{"compound": "Hf1 Nb3 O8", "space_group": "C2/m", "method": "revPBE", "electronic DOS in a window of about ±0.4 eV centered on the Fermi energy [states/eV per atom]": 0.532}
{"compound": "HfTaC2", "space_group": "Cm", "system": "-3% biaxial strain in the (001) plane", "method": "rSCAN", "electronic DOS in a window of about ±0.4 eV centered on the Fermi energy [states/eV per atom]": 0.233}
{"compound": "Re1 S6 Se2 Sn3", "space_group": "P3m1", "method": "PBE+D3(BJ)", "electronic DOS in a window of about ±0.4 eV centered on the Fermi energy [states/eV per atom]": 0.261}
{"compound": "Co1 Ni3 Si8", "space_group": "Pm3̄m", "system": "-1.5% biaxial strain in the (111) plane, other dimensions held", "method": "GGA-PBE", "remark": "doubtful", "electronic DOS in a window of about ±0.4 eV centered on the Fermi energy [states/eV per atom]": 0.173}
{"compound": "PtNi7Ge7Si", "space_group": "Cm", "system": "+1.6% biaxial strain in the (001) plane", "method": "r²SCAN", "electronic DOS in a window of about ±0.4 eV centered on the Fermi energy [states/eV per atom]": 0.325, "average of the two in-plane principal stresses (tension taken as positive) [GPa]": 2.366}
{"compound": "Ba3ZrTi2Se9", "space_group": "P4mm", "system": "-2.4% biaxial strain in the (100) plane", "method": "r²SCAN", "electronic DOS in a window of about ±0.4 eV centered on the Fermi energy [states/eV per atom]": 0.188}
{"compound": "Fe1 Ge2 La1 Pd1", "space_group": "F222", "system": "-2.4% biaxial strain in the (001) plane", "method": "GGA-PBE", "electronic DOS in a window of about ±0.4 eV centered on the Fermi energy [states/eV per atom]": 0.778, "highest spin moment of any atom [μ_B]": 2.108}
{"compound": "CuS2", "space_group": "Pa-3", "method": "GGA-PBEsol", "electronic DOS in a window of about ±0.4 eV centered on the Fermi energy [states/eV per atom]": 0.505}
{"compound": "Cl1 Nb1 P1", "space_group": "P6̄m2", "system": "on the lattice of NbPBr", "method": "optB88-vdW", "electronic DOS in a window of about ±0.4 eV centered on the Fermi energy [states/eV per atom]": 0.743}
{"compound": "Mo3 Nb1 S8", "space_group": "Imm2", "system": "-2.4% uniaxial strain along [100]", "method": "GFN1-xTB (tight binding)", "electronic DOS in a window of about ±0.4 eV centered on the Fermi energy [states/eV per atom]": 0.303, "strain energy E_s [meV atom⁻¹]": 4.055, "uniaxial stress (+ tensile, − compressive) [GPa]": -3.435}
{"compound": "CrB2", "space_group": "P63/mmc", "experiment": "CrB2 (P6/mmm): shear modulus 175 GPa (single crystal, 300 K, rectangular parallelepiped resonance), Young's modulus 540 GPa", "method": "GGA-PBEsol", "electronic DOS in a window of about ±0.4 eV centered on the Fermi energy [states/eV per atom]": 0.381, "shear modulus (VRH average) [GPa]": 249.2, "modulus of elasticity (Hill average) [GPa]": 585.6, "elastic stiffness constant C11 [GPa]": 611.2, "elastic stiffness constant C12 [GPa]": 135.3, "elastic stiffness constant C13 [GPa]": 128.2}
{"compound": "ordered Ta₀.₅Nb₀.₅C", "space_group": "P6̄", "system": "-1.2% biaxial strain in the (0001) plane", "method": "GGA-PBEsol", "electronic DOS in a window of about ±0.4 eV centered on the Fermi energy [states/eV per atom]": 0.479, "strain energy E_s [meV atom⁻¹]": 3.809, "average of the two in-plane principal stresses (tension taken as positive) [GPa]": -4.668}
{"compound": "Er1 Gd1 O8 V2", "space_group": "I4̄m2", "method": "GGA-PBE", "remark": "doubtful: the run may have ended in a false, metastable or unconverged electronic or spin state", "electronic DOS in a window of about ±0.4 eV centered on the Fermi energy [states/eV per atom]": 0.376, "spin polarisation of the electronic states near the Fermi level [%]": -99.92}
{"compound": "Fe1 Mn6 Ni7", "space_group": "P4/mmm", "system": "-4.5% biaxial strain in the (001) plane", "method": "GGA-PBE", "electronic DOS in a window of about ±0.4 eV centered on the Fermi energy [states/eV per atom]": 0.770, "spin polarisation of the electronic states near the Fermi level [%]": -44.49, "highest spin moment of any atom [μ_B]": 3.528, "average of the two in-plane principal stresses (tension taken as positive) [GPa]": -0.119}
{"compound": "Hf1 N6 Zr5", "space_group": "C2/m", "system": "+4.5% shear strain between [010] and [001]", "method": "PW91", "electronic DOS in a window of about ±0.4 eV centered on the Fermi energy [states/eV per atom]": 0.299}
{"compound": "La1 P12 Ru4", "space_group": "Im3̄", "system": "-1.5% biaxial strain in the (001) plane", "method": "PW91", "electronic DOS in a window of about ±0.4 eV centered on the Fermi energy [states/eV per atom]": 0.169}